DFT results

SG4 predicts that Y4Li4Se3STe4 in Pm has a mh* (harmonic average over directions) of 0.512 m0.
GGA-PBEsol predicts that tetragonal SrMgZnSi2 in P42/mmc, no. 131 has a V/N of 20.2 A^3/atom.
B3LYP predicts that SbNbO4 in Cmc21 has a calculated E_gap of 3.61 eV. As measured, SbNbO4 (Pna21) has a band gap of 3.1 eV (powder, diffuse reflectance).
PET-OMat-S (machine-learned potential) predicts that quadruple perovskite YV4Cu3O12 has an isotropic shear modulus μ (Hill approximation) of 89.29 GPa, a VRH-averaged elastic modulus E of 233.8 GPa, a c11 of 343.9 GPa, a c12 of 134.5 GPa, a c44 of 80.26 GPa and a VRH Poisson's ratio of 0.309.
GGA-PBEsol gives orthorhombic Co6PtNi in Pmm2, no. 25 a V/N of 11.1 A^3/atom.
GFN1-xTB (tight binding) predicts that cubic Pb7SnSe8 in Fm-3m, no. 225 ((001) in-plane biaxial strain of -1%) has a V/N of 24.9 A^3/atom.
r2SCAN+D3(BJ) predicts that monoclinic C2H12Ga2N2 in P21/c, no. 14 (pressurized to 4 GPa) has an effective mass of electrons of 1.34 m0.
GGA-PBEsol gives monoclinic Ti7Mn2 in C2/m, no. 12 ((001)-plane biaxial strain: +1.6%, cell clamped out of plane) an electronic DOS in a window of about ±0.2 eV centered on the Fermi energy of 1.070 states/eV per atom, an energy difference ΔE with respect to the unstrained lattice of 7.264 meV/atom and an average in-plane normal stress (+ tensile, − compressive) of 4.954 GPa.
GLLB-SC gives KTlO in C2/m (+0.8% uniaxial strain along [100]) an effective mass of electrons of 0.50 m0.
PET-MAD-S 1.6 (machine-learned potential) gives RuIn2 in P4/mmm a formation energy of -0.18 eV/atom.
r²SCAN predicts that L12 TiCo3 (uniaxial [111] strain of +1.5%) (remark: doubtful) has an electronic DOS in a window of about ±0.2 eV centered on the Fermi energy of 0.838 states/eV per atom, a mean magnitude of the group velocity on the Fermi surface of 2.777 10⁵ m/s, a spin polarization near EF of -92.30 %, a largest on-site spin moment of 1.286 μ_B, an energy difference ΔE with respect to the unstrained lattice of 2.470 meV/atom and a σ_uniaxial (tensile > 0) of 4.897 GPa.
r²SCAN gives tetragonal Ru3Ni2Cu in P4mm, no. 99 ((001) in-plane biaxial strain of -2.25%) a V/N of 12.2 A^3/atom.
GGA-PBEsol gives SrNiPb2 in Cmcm (at 4.5 GPa) an electronic DOS in a window of about ±0.2 eV centered on the Fermi energy of 0.554 states/eV per atom.
SevenNet-l3i5 (machine-learned potential) predicts that trigonal Cu2GaInO4 in P-3m1, no. 164 has a c44 of 26.79 GPa, a VRH Poisson's ratio of 0.360, a polycrystalline P-wave velocity of 5.689 km/s, a S-wave velocity of the polycrystalline material of 2.662 km/s and a θD from elastic constants of 382.0 K.
DD-r2SCANH gives AlSCl in R3m a calculated lowest direct bandgap of 6.506 eV and a median energy of optical transitions of 10.67 eV.
TM gives rhombohedral Sn5S2SeTe2 in R-3m, no. 166 a formation energy of -0.40 eV/atom.
HSE06 gives Rb2Cu2STe in Amm2 (+1.5% uniaxial strain along [010]) a calculated E_gap of 2.55 eV.
MN12-SX predicts that trigonal SrMgAg2Ga2 in P-3m1, no. 164 has an electronic DOS in a window of about ±0.2 eV centered on the Fermi energy of 0.312 states/eV per atom.
r²SCAN predicts that Zr2Ir2GaAl in P-6m2 has a V/N of 17.1 A^3/atom.
GW (G0W0 from PBEsol) gives fcc aluminum (pressurized to 5 GPa) a calculated E_gap of 0.00 eV. Experimentally, Al (Fm-3m) at ambient pressure has a band gap of 0 eV (a metal, no gap).
HSE06 gives tetragonal Mn5Ga2Pb in I-4m2, no. 119 (remark: not the ground state) a formation energy of 0.03 eV/atom.
LDA gives rhombohedral InNiF6 in R-3, no. 148 (spin-restricted) an electronic DOS in a window of about ±0.4 eV centered on the Fermi energy of 0.569 states/eV per atom.
SevenNet-l3i5+D3(BJ) (machine-learned potential) predicts that monoclinic C6H6BrNO in P21, no. 4 has a V/N of 10.4 A^3/atom. When C6H6BrNO (P21) is measured, the volume is 11.13 Å³/atom (293 K, diffraction).
r²SCAN gives rhombohedral CdGe2 in R-3m, no. 166 a θD from elastic constants of 198.7 K.
PET-OMat-S (machine-learned potential) predicts that La2CoPtGa4Al8 in I4/mmm has a V/N of 18.8 A^3/atom.
evGW0@PBEsol predicts that rhombohedral Ba2SrV2O8 in R-3m, no. 166 has a calculated lowest direct bandgap of 6.919 eV.
MACE-MPA-0 (machine-learned potential) gives tetragonal CrRh4 in I4/m, no. 87 an isotropic shear modulus μ (Hill approximation) of 140.3 GPa, a VRH-averaged elastic modulus E of 356.5 GPa, a c11 of 418.7 GPa, a c12 of 161.4 GPa, a c13 of 192.1 GPa and a c33 of 399.3 GPa.
r²SCAN gives SrSnSe2 in Pmc21 a formation energy of -1.40 eV/atom.
r2SCAN-L gives orthorhombic PtCuPTe2 in Cmc21, no. 36 a formation energy of -0.23 eV/atom.
LDA gives monoclinic ruthenium tetroxide (RuO4) in C2/c, no. 15 ((001) in-plane biaxial strain of +1%) a mh* (harmonic average over directions) of 1.929 m0, an energy difference ΔE with respect to the unstrained lattice of 0.411 meV/atom and an average in-plane normal stress (+ tensile, − compressive) of 0.474 GPa.
mBEEF gives tetragonal LiHg2InSe2S2 in P-4, no. 81 ((001) in-plane biaxial strain of +1%) an effective mass of electrons of 0.16 m0.
MVS predicts that 1T-titanium disulfide has a calculated E_gap of 0.20 eV. As measured, it has an optical gap of 0.7 eV (C6 (CdI2 type), 298 K, near-stoichiometric, slightly Ti-rich).